DFT results

Crystal  Space group  Functional  Result  measured
AgI3O8  I-4  r²SCAN  volume 16.4 Å³/atom  volume 16.15 Å³/atom (293 K, diffraction)
LiMnP2S6  C2  r2SCAN+rVV10  mean Bader basin volume (Li) 3.6 Å³; mean Bader basin volume (Mn) 10.5 Å³; mean Bader basin volume (P) 10.7 Å³; mean Bader basin volume (S) 27.2 Å³  -